Simulation summary

vdW-DF-cx predicts that a two-dimensional structure of C (space group R3̄m, rhombohedral) (2 layers) has a cleavage energy E_cl of 0.88 J m-2.
PBE+D3 gives the (112̄0) CuPt-ordered Ga₂PAs surface (6.0 Å film) an electron affinity (EA) of 4.83 eV.
DFT (r2SCAN) predicts that the (11-20) surface of NaCrSe2 (space group R-3m) (5.5 Å film) has a magnetic moment per atom of 0.75 Bohr magnetons per atom.
LDA+U gives hexagonal Gd₂O₃ a largest single-site spin moment (m_max) of 6.859 μ_B.
PET-MAD-S 1.6 (machine-learned potential) predicts that Ta2O5 (space group Cmmm) has a V/N of 13.8 Å³/atom. Experimentally, Ta2O5 (Pmmm) has a volume of 12.73 Å³/atom (diffraction).
LDA (VWN) predicts that the (1 1 0) GaAg₂Li surface (space group Fm3̄m, cubic) (9.0 Å film) (remark: doubtful) has an electronic density of states near the Fermi level (within about 0.2 eV) of 0.276 states/eV per atom.
DFT (r2SCAN) gives Sn₂In₂Au (space group Fmm2, orthorhombic) an electronic density of states near the Fermi level (within about 0.2 eV) of 0.439 states/eV per atom.
PBE+D3(BJ) gives Mo₃WS₈ (space group P6̄m2, hexagonal) a compression modulus of 63 GPa.
SevenNet-l3i5 (machine-learned potential) predicts that an Al_Zn center in InZnScO₄ (space group R3m, rhombohedral) (1 in 4) has an energy of substitution of -2.77 eV.
DFT-PBEsol gives Al₂CuCo (space group P4/mmm, tetragonal) a V/N of 12.1 Å³/atom.
DFT-PBE predicts that Si₂GeC (space group P4̄m2, tetragonal) has a V/N of 15.3 Å³/atom.
DFT (r2SCAN) predicts that Sn₂GeSi (space group Pmm2, orthorhombic) (remark: doubtful: it includes the strain energy of another functional's geometry) has a formation energy from the elements of 0.13 eV per atom.
EAM (force field) predicts that the (0 0 1) bcc Fe surface (8.5 Å film) has an E_surf of 1.69 J m-2. As measured, Fe (bcc, Im-3m) has a mean surface energy of 2.1 J/m².
DFT-PBEsol predicts that the (110) surface of NiSi2 (space group Fm-3m) (7.6 Å film) has an E_surf of 1.33 J m-2.
SevenNet-0 (machine-learned potential) gives the (112̄0) Zn₂MgTe₃ surface (space group P3m1, trigonal) (8.9 Å film) an E_surf of 0.24 J m-2.
DFT-PBE predicts that a Se_I center (5-fold site) in Cu₂CsI₃ (space group Cmcm, orthorhombic) (1 in 12) has an average nearest-neighbor distance at the 2-coordinate dopant site of 2.286 angstrom and a change in average atomic volume of -1.181 %.